{"formula": "indium vanadate", "sg": "No. 88", "xc": "r²SCAN", "calculated smallest direct gap [eV]": 2.081}
{"formula": "ordered Ge0.75Si0.25", "sg": "No. 31", "xc": "r²SCAN", "calculated smallest direct gap [eV]": 0.397}
{"formula": "NbTaY2O8", "sg": "No. 115", "case": "biaxially strained by -1.5% in the (100) plane", "xc": "HSE06@PBE", "calculated smallest direct gap [eV]": 4.316}
{"formula": "MoSSe", "sg": "No. 156", "case": "biaxially strained by +1% in the (0001) plane", "xc": "HSE06@PBE", "calculated smallest direct gap [eV]": 1.051}
{"formula": "GaInO3", "sg": "No. 161", "lab value": "GaInO3 (β-Ga2O3 type, C2/m): band gap = 3.3 eV (approximate)", "xc": "GW (G0W0@PBEsol)", "calculated smallest direct gap [eV]": 3.213}
{"formula": "Zn3Ba2O5", "sg": "No. 71", "case": "under 4 GPa", "xc": "GGA-PBEsol", "calculated smallest direct gap [eV]": 1.356}
{"formula": "hexagonal lanthanum oxysulfide", "case": "biaxially strained by +2.4% in the (10-10) plane", "xc": "GW (G0W0@PBE)", "calculated smallest direct gap [eV]": 5.041}
{"formula": "perovskite BaZrS3", "sg": "Pnma", "case": "-1.5% biaxial strain in the (010) plane", "lab value": "unstrained BaZrS3 (Pnma): band gap = 1.92 eV (single crystal, 295 K, band-to-band photoluminescence)", "xc": "GGA-PBEsol", "calculated smallest direct gap [eV]": 0.823}